Calculated properties

With LDA, we obtain for InAlO3 in R3m, No. 160 (remark: without LO-TO splitting) a maximum zone-center phonon frequency (no LO-TO splitting) of 670 cm^-1.

With MACE-MPA-0 (machine-learned potential), we obtain for W2MnSi in Fm-3m, No. 225 (remark: not the ground state; without LO-TO splitting) a maximum zone-center phonon frequency (no LO-TO splitting) of 277 cm^-1.

With MACE-MPA-0 (machine-learned potential), we obtain for SrMgCuAs2 in P3m1, No. 156 (remark: without LO-TO splitting) a maximum zone-center phonon frequency (no LO-TO splitting) of 268 cm^-1.

Calculations on CsNaF2 in P4/mmm with GGA-PBEsol (remark: without LO-TO splitting) yield a maximum zone-center phonon frequency (no LO-TO splitting) of 253 cm^-1.

With MACE-MPA-0+D3(BJ) (machine-learned potential), we obtain for HfZr2SiO8 in I-4, No. 82 (remark: without LO-TO splitting) a maximum zone-center phonon frequency (no LO-TO splitting) of 783 cm^-1.

Calculations on ordered ZnS0.5Te0.5 in P3m1, No. 156 with PET-MAD-S 1.6 (machine-learned potential) (remark: without LO-TO splitting) yield a maximum zone-center phonon frequency (no LO-TO splitting) of 291 cm^-1.

With MACE-MPA-0 (machine-learned potential), we obtain for MgCd2ZnO4 in Pm, No. 6 (remark: without LO-TO splitting) a maximum zone-center phonon frequency (no LO-TO splitting) of 500 cm^-1.

Calculations on Ag2Cu7Sn2Bi in P3m1, No. 156 with SevenNet-l3i5 (machine-learned potential) (remark: doubtful: it relaxed to a cell whose proportions differ from the given one's by over 8%; without LO-TO splitting) yield a maximum zone-center phonon frequency (no LO-TO splitting) of 187 cm^-1.

With r²SCAN, we obtain for ordered AlP0.5As0.5 in P3m1, No. 156 (under biaxial strain of -1% in the (0001) plane) (remark: without LO-TO splitting) a maximum zone-center phonon frequency (no LO-TO splitting) of 474 cm^-1.

With GGA-PBEsol, we obtain for ordered PbTe0.25Se0.75 in Pm-3m, No. 221 (uniaxial [111] strain of -3.6%, laterally clamped) (remark: without LO-TO splitting) a maximum zone-center phonon frequency (no LO-TO splitting) of 119 cm^-1.

Calculations on MoSSe in P-6m2 (+4.5% shear strain between [11-20] and [1-100]) with PBE+D3(BJ) (remark: without LO-TO splitting) yield a maximum zone-center phonon frequency (no LO-TO splitting) of 455 cm^-1. When MoSSe (P3m1) is measured, the highest zone-centre phonon is 442 cm⁻¹ (film, 1 layer, 10 K, Raman).

With MACE-MPA-0 (machine-learned potential), we obtain for Pd5CaSe in P4/mmm, No. 123 (remark: without LO-TO splitting) a maximum zone-center phonon frequency (no LO-TO splitting) of 200 cm^-1.

With GGA-PBE, we obtain for AuIn in P4/mmm, No. 123 (remark: without LO-TO splitting) a maximum zone-center phonon frequency (no LO-TO splitting) of 83 cm^-1.

Calculations on Sn3MgO4 in Amm2 (+1.6% biaxial strain in the (001) plane) with PBE+D3(BJ) (remark: without LO-TO splitting) yield a maximum zone-center phonon frequency (no LO-TO splitting) of 543 cm^-1.

With GGA-PBEsol, we obtain for ordered Mg0.25Zn0.75S in P3m1, No. 156 (under biaxial strain of +1% in the (0001) plane) (remark: without LO-TO splitting) a maximum zone-center phonon frequency (no LO-TO splitting) of 382 cm^-1.

With MACE-MPA-0 (machine-learned potential), we obtain for Li2TaSbO6 in R-3 (remark: without LO-TO splitting) a maximum zone-center phonon frequency (no LO-TO splitting) of 813 cm^-1.

With GFN1-xTB (tight binding), we obtain for dhcp Pd (under biaxial strain of +3% in the (0001) plane, other dimensions fixed) (remark: without LO-TO splitting) a maximum zone-center phonon frequency (no LO-TO splitting) of 168 cm^-1.

Calculations on ZrWSe8 in P422, No. 89 with PET-OMat-S (machine-learned potential) (remark: without LO-TO splitting) yield a maximum zone-center phonon frequency (no LO-TO splitting) of 238 cm^-1.

With PET-OMat-S (machine-learned potential), we obtain for Ge2GaSbTe5 in Cm, No. 8 (remark: without LO-TO splitting) a maximum zone-center phonon frequency (no LO-TO splitting) of 201 cm^-1.

With PET-MAD-S 1.6 (machine-learned potential), we obtain for ScGa3Al4N8 in Pm, No. 6 (remark: without LO-TO splitting) a maximum zone-center phonon frequency (no LO-TO splitting) of 789 cm^-1.

With GGA-PBEsol, we obtain for Pd3Bi2Te2 in R-3m, No. 166 (remark: without LO-TO splitting) a maximum zone-center phonon frequency (no LO-TO splitting) of 215 cm^-1.

With LDA, we obtain for ThCr2Si2-type LaPd2As2 (under biaxial strain of -1% in the (001) plane) (remark: without LO-TO splitting) a maximum zone-center phonon frequency (no LO-TO splitting) of 243 cm^-1.

With PET-MAD-S 1.6 (machine-learned potential), we obtain for Cs2PtH3F3 in Fmm2, No. 42 (remark: without LO-TO splitting) a maximum zone-center phonon frequency (no LO-TO splitting) of 2390 cm^-1.

Calculations on Sr4Bi2O in I4/mmm, No. 139 with SevenNet-l3i5 (machine-learned potential) (remark: without LO-TO splitting) yield a maximum zone-center phonon frequency (no LO-TO splitting) of 278 cm^-1.